Calculated properties

Within TM, MoWB in Cmcm is found to have a calculated bandgap energy of 0.00 eV.
Within HSE06 hybrid DFT, In4Al3P4Bi3 in R3m is found to have a calculated bandgap energy of 0.00 eV.
HfCu2BaS4 in I222 ([100] axis strained uniaxially by +1.2%) was studied in GW (G₀W₀@r²SCAN), where its calculated bandgap energy equals 2.17 eV.
Within rev-vdW-DF2, Ta4Rh in I4/m is found to have a calculated bandgap energy of 0.00 eV.
Within GGA-PBEsol, Sn2OFBr in Cmme (strained +3.6% in shear between [010] and [001]) is found to have a calculated bandgap energy of 1.38 eV.
Within HSE06 hybrid DFT, NbZrC in P-62m (cell parameters taken from ZrWC) is found to have a calculated bandgap energy of 0.00 eV.
In experiments on SnO2 (Pbcn), the band gap is 3.74 eV (film, optical transmission). α-PbO2-type tin dioxide (+0.8% (001) biaxial strain) was studied in HSE12, where its calculated bandgap energy equals 3.57 eV.
Within r2SCAN meta-GGA, AlInPAs in Pmm2 is found to have a calculated bandgap energy of 1.49 eV.
Within GGA-PBEsol, CdCaPH in R-3m (cell parameters taken from CaZnPH) is found to have a calculated bandgap energy of 0.26 eV.
CN in Pnnm ([010] axis strained uniaxially by +1%) was studied in B3LYP, where its calculated bandgap energy equals 5.74 eV.
In the lab, TiRh (phase not stated) shows a band gap of 0 eV (a metal, no gap). TiRh in P2/m was studied in HISS, where its calculated bandgap energy equals 0.00 eV.
SnAlS2 in I4/mcm was studied in DFT-LDA, where its calculated bandgap energy equals 0.00 eV.
NbTaRb2S6 in Imm2 was studied in HISS+SOC (remark: doubtful: the cells may differ in a second way, such as a distortion that only some of them made, so their differences needn't come from the stated change), where its calculated bandgap energy equals 2.60 eV.
Measurements on Pb2BO3Br (P321) find a band gap of 3.33 eV (UV absorption edge). Pb2BO3Br in P321 was studied in DSH, where its calculated bandgap energy equals 5.16 eV.
Ga5Al2PAs6 in R3m was studied in HSE06 hybrid DFT, where its calculated bandgap energy equals 1.80 eV.
Experimentally, Ni2LaP2 (I4/mmm) has a band gap of 0 eV (a metal, no gap). Within r2SCAN meta-GGA, Ni2LaP2 in I4/mmm is found to have a calculated bandgap energy of 0.00 eV.
In experiments on MoTe2 (P63/mmc), the band gap is 0.96 eV (2H (alpha), 77 K, scanning tunneling spectroscopy). Within TASK, 2H-MoTe2 in P63/mmc is found to have a calculated bandgap energy of 1.08 eV.
As measured, Al0.5In0.5N (alloy, wurtzite, P63mc) has an optical gap of 2.56 eV (film, sputtered on sapphire, degenerate n-type 10^20-10^21 cm-3, Burstein-Moss shifted). InAlN2 in R-3m (+3.6% biaxial strain in the (0001) plane, other dimensions held) was studied in DSH, where its calculated bandgap energy equals 2.28 eV.
Within AK13, In6P2As3Sb in P-4m2 is found to have a calculated bandgap energy of 0.64 eV.
AlGa2P3 in I-4m2 (P = 3 GPa) was studied in HSE06 hybrid DFT, where its calculated bandgap energy equals 2.23 eV.
InV2 in I4/mmm (-2% (001) biaxial strain) was studied in r2SCAN meta-GGA, where its calculated bandgap energy equals 0.00 eV.
PbMnY in P6_3/mmc was studied in HSE06 hybrid DFT, where its calculated bandgap energy equals 0.00 eV.
Within RS-DDH+SOC, TiLi2K2Te4 in C222 is found to have a calculated bandgap energy of 2.25 eV.
CaKRbH4 in I4mm (strained +3.6% in shear between [001] and [100]) was studied in BEEF-vdW, where its calculated bandgap energy equals 3.53 eV.